First-principles data

1. InGa4P2Sb3 [R3m], at 1 GPa: GGA-PBEsol lowest zone-center optical phonon frequency (negative if imaginary) 32.37 cm-1
2. zinc-blende gallium antimonide [F-43m], [110]–[001] shear strain: +2.25%: vdW-DF2 lowest zone-center optical phonon frequency (negative if imaginary) 182.0 cm-1
3. CoAs2 [P21/c], -0.5% uniaxial strain along [010]: r²SCAN lowest zone-center optical phonon frequency (negative if imaginary) 106.4 cm-1, average κ_L at room temperature 27.85 W/m-K, isotropic average of the lattice thermal conductivity tensor at room temperature in the absence of isotopic disorder 27.85 W/m-K [observed: unstrained CoAs2 (P21/c): thermal conductivity = 11.7 W/(m K) (polycrystal, 300 K, total thermal conductivity)]
4. Re2WS5Te [P3m1]: r2SCAN+D3(BJ) lowest zone-center optical phonon frequency (negative if imaginary) 18.17 cm-1
5. AgCu2 [Cmcm]: GGA-PBEsol lowest zone-center optical phonon frequency (negative if imaginary) 68.93 cm-1, λ 0.180, electron MFP at room temperature 29.15 nm
6. NbHf2LuO8 [I-4]: GGA-PBEsol lowest zone-center optical phonon frequency (negative if imaginary) 86.68 cm-1, relative permittivity ε_r (electronic contribution, averaged over directions) 5.268, static refractive index n(0) averaged over directions 2.295, optical anisotropy Δn (n_e − n_o) -0.078
7. Ti2AlCu [P4/mmm], on the lattice of Ti2AlAg: GGA-PBEsol lowest zone-center optical phonon frequency (negative if imaginary) 138.7 cm-1
8. AuNCO [Cmcm]: HSE06+D3(BJ) lowest zone-center optical phonon frequency (negative if imaginary) 34.66 cm-1
9. AlBNAs [Amm2]: rev-vdW-DF2 lowest zone-center optical phonon frequency (negative if imaginary) 195.7 cm-1
10. A15 vanadium-gallium [Pm-3n], constrained to the V3Al lattice: MACE-MPA-0 (machine-learned potential) lowest zone-center optical phonon frequency (negative if imaginary) -76.26 cm-1
11. TiBaLi2O4 [I-42m], under uniaxial strain of +1.5% in the [001] direction: GGA-PBEsol lowest zone-center optical phonon frequency (negative if imaginary) 143.7 cm-1, relative permittivity ε_r (electronic contribution, averaged over directions) 3.774, static refractive index n(0) averaged over directions 1.943, optical anisotropy Δn (n_e − n_o) 0.031
12. ZnLiCsSe2 [I-4m2]: r2SCAN+D3(BJ) lowest zone-center optical phonon frequency (negative if imaginary) 62.61 cm-1, relative permittivity ε_r (electronic contribution, averaged over directions) 4.761, static refractive index n(0) averaged over directions 2.182, optical anisotropy Δn (n_e − n_o) -0.145
13. Zn8Mo [I4/mmm]: GGA-PBEsol lowest zone-center optical phonon frequency (negative if imaginary) 87.53 cm-1
14. WSc2Ba3O9 [P-3m1]: PET-OMat-S+D3(BJ) (machine-learned potential) lowest zone-center optical phonon frequency (negative if imaginary) 96.68 cm-1, average κ_L at room temperature 5.170 W/m-K, phonon thermal conductivity perpendicular to the c-axis at room temperature 5.071 W/m-K, c-axis component of the lattice thermal conductivity tensor at room temperature 5.366 W/m-K, isotropic average of the lattice thermal conductivity tensor at room temperature in the absence of isotopic disorder 5.185 W/m-K
15. BeCdSSe [Pmn21], +2.4% (001) biaxial strain, out-of-plane dimension fixed: GGA-PBEsol lowest zone-center optical phonon frequency (negative if imaginary) 49.10 cm-1, relative permittivity ε_r (electronic contribution, averaged over directions) 6.313, static refractive index n(0) averaged over directions 2.513
16. Ba4Ge3O10 [I4/mmm], under uniaxial strain of +1.5% in the [110] direction: rigid-ion Morse (force field) lowest zone-center optical phonon frequency (negative if imaginary) 61.87 cm-1